Simulation summary

1. B1 Cs1 F6 Xe1 in P3m1: r2SCANh total magnetic moment per atom 0.0 μB/atom
2. half-Heusler LuAuSn: r2SCAN meta-GGA modulus of elasticity in shear 50 GPa, elastic modulus (E) 127 GPa
3. Cl1 Lu3 O4 in R3̄m: r2SCAN meta-GGA average volume per atom 15 Å^3/atom
4. Nb5 Sc5 Si8 in P1̄: DFT (PBE) enthalpy of formation -0.8 eV atom⁻¹
5. Cl2 I1 La2 in C2/m: r2SCAN meta-GGA r2SCAN electronic dielectric constant 9.76
6. Cd1 In1 Pd2 in Fm3̄m: r2SCAN meta-GGA average volume per atom 17 Å^3/atom
7. Mo6 Na1 S6 Se2 in R3̄: r2SCAN meta-GGA (remark: the magnetic order is undecided) largest local moment 0.11 μB, magnetic polarization J 0.05 T, magnitude of the spin polarization at the Fermi level 26 %, E(lowest non-FM order) − E(FM) 2.2 meV per magnetic atom
8. BaPd3Ga2 in Imma: r2SCAN meta-GGA mass density 8.59 g/cm^3, atomisation energy per atom 4.11 eV atom⁻¹, DOS(E_F) 0.22 per eV per atom
9. brownmillerite Ca₂MnGaO₅ in Ima2: r2SCAN+U+rVV10 average volume per atom 12 Å^3/atom
10. rhodium(III) oxide (Rh₂O₃) in Fddd: r2SCAN meta-GGA computed band gap 0.3 eV; vs observed: Rh2O3 (I, R-3c): band gap 1.4 eV
11. rock-salt LaSb in Fm-3m: the RPA on formation and cohesion (on PBEsol's orbitals) energy of formation from the elements within the RPA -1.38 eV atom⁻¹; vs observed: formation enthalpy -261.1 kJ/mol (300 K, direct-reaction isoperibol calorimetry)
12. Ni3 S2 Sn2 in R3̄m: DFT (PBE) enthalpy of formation -0.4 eV atom⁻¹
13. Ca3 F12 Tl4 in R3̄m: r2SCAN meta-GGA average volume per atom 18 Å^3/atom
14. O5 Te1 Tl4 in P1: r2SCAN+rVV10 computed band gap 1.5 eV
15. Ni5 Sb1 in C2/m: DFT (PBEsol) mass density 9.81 g/cm^3, DOS(E_F) 1.10 per eV per atom
16. Mn2FeSi in F-43m: r2SCAN meta-GGA largest local moment 2.96 μB, magnetic polarization J 0.52 T, magnitude of the spin polarization at the Fermi level 100 %
17. Mn3CoGe4 in R3: r2SCAN meta-GGA enthalpy of formation 0.0 eV atom⁻¹
18. Cu3 In1 Se5 Sn1 in Cm: HSE06 hybrid DFT computed band gap 0.0 eV
19. Ba3 Fe2 O6 in I4/mmm: r2SCAN meta-GGA total magnetic moment per atom 0.0 μB/atom
20. copper niobium sulfide (Cu₃NbS₄) in I4̄2m: r2SCAN+rVV10 energy per unit area required to peel a layer from the bulk 20.9 meV/Å^2
21. Cs1 Fe1 O2 in C2/c: r2SCAN+rVV10 total magnetic moment per atom 0.0 μB/atom
22. Ag1 Na1 S3 Si1 in Cc: HSEsol computed band gap 3.3 eV
23. rhombohedral Ba₂BiTaO₆, compare: mixture: DFT-LDA LDA equilibrium volume 15.12 Å^3/atom, E_f (LDA) -2.871 eV atom⁻¹
24. MnAu3B in Pmmn: r2SCAN meta-GGA mass density 15.52 g/cm^3, formation energy with respect to competing phases 62 meV/atom, atomisation energy per atom 4.08 eV atom⁻¹, DOS(E_F) 0.31 per eV per atom